## orthorhombic Al2 Cu1 Ru1 (Cmme, no. 67), +2.4% uniaxial strain along [100]
WC results
calculated band gap E$_g$: 0.00 eV

## rhombohedral Hf3 Ni4 (R-3, no. 148), on the lattice of Ti3Ni4
r²SCAN results
calculated band gap E$_g$: 0.00 eV

## rhombohedral ordered Ge$_{0.5}$Si$_{0.5}$C (R3m, no. 160)
HSE results
calculated band gap E$_g$: 1.12 eV

## tetragonal As2 Cu1 Mn3 (P4mm, no. 99)
GGA-PBEsol results
calculated band gap E$_g$: 0.00 eV

## tetragonal ordered Hf$_{0.75}$Ti$_{0.25}$O$_2$ (P-4m2, no. 115)
GGA-PBEsol results
calculated band gap E$_g$: 2.34 eV

## hexagonal ordered Ge$_{0.5}$Si$_{0.5}$O$_2$ (P6$_3$, no. 173), -1% biaxial strain in the (0001) plane
GGA-PBEsol results
calculated band gap E$_g$: 4.35 eV

## MnNF (Pmn21), +2% uniaxial strain along [001]
GGA-PBEsol results
calculated band gap E$_g$: 0.00 eV

## trigonal ordered In$_{0.25}$Al$_{0.75}$N (P3m1, no. 156)
PBE0@PBE results
calculated band gap E$_g$: 3.26 eV

## rhombohedral ordered In$_{0.5}$Al$_{0.5}$P (R3m, no. 160)
HSE03 results
calculated band gap E$_g$: 1.77 eV
lab value: In0.5Al0.5P (alloy, F-43m): smallest direct gap 2.61 eV (film, 6e+17 carriers per cm³, p-type cladding layer in laser structure, photoreflectance)

## tetragonal Ca2 Cl2 Co1 O2 (I4/mmm, no. 139)
r²SCAN results
calculated band gap E$_g$: 0.00 eV

## rhombohedral scandium oxide (Sc$_2$O$_3$) (R-3c, no. 167), on the lattice of Y2O3
rSCAN results
calculated band gap E$_g$: 3.93 eV
lab value: unstrained Sc2O3 (Ia-3): band gap 5.7 eV

## beta-gallium nitride, +2.25% uniaxial strain along [001], other dimensions held
DFT-LDA results
calculated band gap E$_g$: 1.38 eV
lab value: unstrained GaN (cubic, F-43m): band gap 3.3 eV

## D022-TiGa3 (I4/mmm)
WC results
calculated band gap E$_g$: 0.00 eV
lab value: band gap 0 eV (tetragonal, a metal, no gap)

## trigonal Mo1 N2 Nb1 (P-3m1, no. 164), at 5 GPa
SCAN results
calculated band gap E$_g$: 0.00 eV

## LuB6 (Pm-3m)
WC results
calculated band gap E$_g$: 0.00 eV

## Si3P4 (P63)
GGA-PBE results
calculated band gap E$_g$: 0.27 eV

## tetragonal Ca1 La1 Sn6 (P4/mmm, no. 123), +2% biaxial strain in the (110) plane
GGA-PBEsol results
calculated band gap E$_g$: 0.00 eV

## tetragonal Ag1 Bi1 O2 (P4mm, no. 99), at 4.5 GPa
HSE results
calculated band gap E$_g$: 0.70 eV

## trigonal indium oxide (In$_2$O$_3$) (P-3m1, no. 164)
HSE06@PBE results
calculated band gap E$_g$: 2.04 eV
lab value: In2O3 (cubic bixbyite, Ia-3): band gap 2.9 eV

## monoclinic O6 Si2 Ti1 (C2, no. 5), at 5 GPa
GGA-PBE results
calculated band gap E$_g$: 4.49 eV

## PbHfO3 (R3m), -1% biaxial strain in the (0001) plane
DFT-LDA results
calculated band gap E$_g$: 2.98 eV
lab value: unstrained PbHfO3 (perovskite, Pbam): band gap 3.4 eV (optical measurement)

## orthorhombic N3 Nb2 Ta1 (Pmn2$_1$, no. 31)
GGA-PBEsol results
calculated band gap E$_g$: 0.00 eV

## monoclinic ordered Ga$_{0.25}$Al$_{0.75}$Sb$_{0.5}$As$_{0.5}$ (Pm, no. 6), +2% uniaxial strain along [010], other dimensions held
HSE06@PBE results
calculated band gap E$_g$: 0.92 eV

## tetragonal ordered Hf$_{0.5}$Zr$_{0.5}$SiO$_4$ (I-4m2, no. 119), -4.5% biaxial strain in the (001) plane
GLLB-SC results
calculated band gap E$_g$: 8.59 eV

## hexagonal Au1 La3 (P6$_3$/mmc, no. 194)
r²SCAN results
calculated band gap E$_g$: 0.00 eV

## cinnabar-type mercury selenide (P3$_2$21, no. 154), +2.25% biaxial strain in the (0001) plane, other dimensions held
GW (G0W0@PBE) results
calculated band gap E$_g$: 1.33 eV
lab value: unstrained HgSe (F-43m): band gap 0.0 eV (zero-gap material)

## cubic potassium antimonide, at 2 GPa
GW (G0W0@LDA) results
calculated band gap E$_g$: 2.35 eV
lab value: K3Sb (cubic, Fm-3m): band gap 1.4 eV (p-type)

## monoclinic Ni1 S4 V2 (C2/m, no. 12)
optB88-vdW results
calculated band gap E$_g$: 0.00 eV

## CsRbPdBr5Cl (Imm2)
GGA-PBEsol results
calculated band gap E$_g$: 0.46 eV

## rhombohedral Au2 Cd1 Li4 Sn1 (R3m, no. 160)
r²SCAN results
calculated band gap E$_g$: 0.00 eV

## orthorhombic ordered Sc$_{0.6}$In$_{0.2}$Al$_{0.2}$N (Imm2, no. 44)
GGA-PBE results
calculated band gap E$_g$: 1.07 eV

## zinc-blende tantalum carbide, +2.25% shear strain between [001] and [110]
GGA-PBE results
calculated band gap E$_g$: 0.00 eV